Calculated properties

Crystal; Symmetry; Method; Volume [Å³/atom]; experiment
cristobalite-type BPO4; I-4, tetragonal; LDA; 10.1; volume = 10.38 Å³/atom (diffraction)
Cs2SnBrCl5; I4mm, tetragonal; PET-OMat-S (machine-learned potential); 35.5; -
Si2CSn; Cm; rev-vdW-DF2; 17.8; -
CrCS; Pmn2_1, orthorhombic; GGA-PBEsol; 10.7; -
Cu3Zn2Pd; P-3m1, trigonal; GGA-PBEsol; 12.6; -
rhombohedral CrCl3; -; LDA; 20.3; CrCl3 (P3212): volume = 22.60 Å³/atom (diffraction)
HfZrGe2O8; Pm, monoclinic; GGA-PBEsol; 11.3; -
WS2; P6_3/mmc, hexagonal; PBE+D3(BJ); 17.4; volume = 17.68 Å³/atom (diffraction)
In4GaP5; R3m, rhombohedral; GGA-PBE; 25.3; -
AlSb; F-43m; PBE+D3; 29.9; volume = 28.86 Å³/atom (diffraction)
CuAu-ordered GaAlAs2; P-4m2; GGA-PBE; 23.8; -
Lu2Si3N4O3; P-42_1m, tetragonal; GGA-PBE; 11.7; -
VOBr; Pmmn; PBE+D3(BJ); 17.7; volume = 17.92 Å³/atom (diffraction)
LiLa3Ag4; Im-3m, cubic; GGA-PBEsol; 24.6; -
wurtzite ZnSe; P63mc; GGA-PBE; 23.6; volume = 22.39 Å³/atom (diffraction)
SrPbHfTiO6; Pmmm, orthorhombic; GGA-PBEsol; 13.0; -
NbSb2O7F; Cmmm, orthorhombic; GGA-PBE; 12.5; -
paraelectric CsH2PO4; -; GGA-PBEsol; 14.0; volume = 14.67 Å³/atom (diffraction)
HfZrO4; I-4m2, tetragonal; PET-OMat-S (machine-learned potential); 14.4; -
δ′-Ti2N; I4_1/amd, tetragonal; GGA-PBEsol; 12.3; volume = 12.58 Å³/atom (diffraction)
Ti2NbN3; I4/mmm, tetragonal; GGA-PBEsol; 9.7; -
NaAg3I4; P-43m, cubic; GGA-PBEsol; 35.9; -
Ga2Al2P3As; Pm, monoclinic; GFN1-xTB (tight binding); 22.0; -
Ni2B; I4/mcm, tetragonal; GGA-PBEsol; 8.5; volume = 8.82 Å³/atom (diffraction)
WGeSi; Cmcm, orthorhombic; PET-OMat-S (machine-learned potential); 14.5; -
AlIn3Ga2N6; P1, triclinic; GFN1-xTB (tight binding); 14.8; -
V3W; Fm-3m; PET-OMat-S (machine-learned potential); 14.1; -
LiNbO2; P63/mmc; SevenNet-l3i5 (machine-learned potential); 9.9; volume = 9.66 Å³/atom (diffraction)
YSc2AlN4; Cmmm; GGA-PBE; 11.6; -
L10 PdAu; -; PET-OMat-S (machine-learned potential); 16.6; -
SiGeN2O; P2_1, monoclinic; SevenNet-0 (machine-learned potential); 13.2; -
GeHf3O8; P-4m2, tetragonal; GGA-PBEsol; 27.3; -